First-principles data

## orthorhombic magnesium silicon nitride
r2SCAN results
remark: doubtful: it includes the strain energy of another functional's geometry
formation enthalpy: -1.42 eV/atom

## ordered Ge<sub>0.4</sub>Si<sub>0.6</sub>C in P3m1, no. 156, neutral vacant C site (VC) (site 2 of 5), periodic cell with 40 atoms
PBE results
mean radial displacement of the defect's first coordination shell (positive outward): -0.030 Å
maximum displacement of a host atom from its unrelaxed position: 0.039 Å

## sodium aluminate(010) in Pna2<sub>1</sub>, no. 33, 10.6-Å-thick slab
PBE results
mean nearest-neighbour (NN) spacing: 1.887 Å
height difference between the highest and lowest nuclei in the film: 9.339 Å
shortest interatomic distance: 1.686 Å

## HfSn<sub>5</sub>C<sub>6</sub> in P31m, no. 157
PBE results
formation enthalpy: 0.59 eV/atom

## ordered Ge<sub>0.5</sub>Si<sub>0.5</sub>O<sub>2</sub> in Cmmm, no. 65
HSE06 results
calculated band gap E<sub>g</sub>: 5.12 eV

## GaAl<sub>2</sub>NP<sub>2</sub>(100) in I-4m2, no. 119, 7.3-Å-thick slab
MACE-MPA-0 (machine-learned potential) results
surface formation energy: 0.81 J m-2

## BiSb<sub>3</sub>Te<sub>6</sub> in Cm, no. 8
HSE06 results
calculated largest gap near E<sub>F</sub>: 0.240 eV
calculated E<sub>LUMO</sub> − E<sub>HOMO</sub>: 0.240 eV
measured: BiSb3Te6 (alloy, R-3m): band gap = 0.17 eV (FTIR absorption edge)

## LaCu<sub>2</sub>(11-20) in P6/mmm, no. 191, 10.7-Å-thick slab
PBEsol results
surface formation energy: 1.33 J m-2

## NiZnSn<sub>2</sub>(10-10) in P-3m1, no. 164, 7.3-Å-thick slab
PBE results
work function Φ: 4.22 eV

## VTiTaC<sub>3</sub>(110) in I4mm, no. 107, 8.6-Å-thick slab
PBEsol results
mean nearest-neighbour (NN) spacing: 2.046 Å
height difference between the highest and lowest nuclei in the film: 6.618 Å
shortest interatomic distance: 1.923 Å

## Cd<sub>3</sub>SeTe<sub>2</sub>(100) in I-4m2, no. 119, 6.7-Å-thick slab
PBE+D3(BJ) results
electron affinity χ: 3.87 eV

## SnSiGeO<sub>6</sub> in P1, no. 1
SevenNet-l3i5 (machine-learned potential) results
G<sub>VRH</sub>: 19.87 GPa
Young's modulus E in the Hill approximation: 48.83 GPa
frequency of the highest optical mode at Γ in the computed cell: 959.0 1/cm
energy relative to the composition-weighted average of SnGe<sub>2</sub>O<sub>6</sub> and SnSi<sub>2</sub>O<sub>6</sub> in their C2 forms: 4.929 meV per atom
Poisson's ratio ν<sub>H</sub> in the Hill approximation: 0.229
polycrystalline P-wave velocity: 3.835 km s⁻¹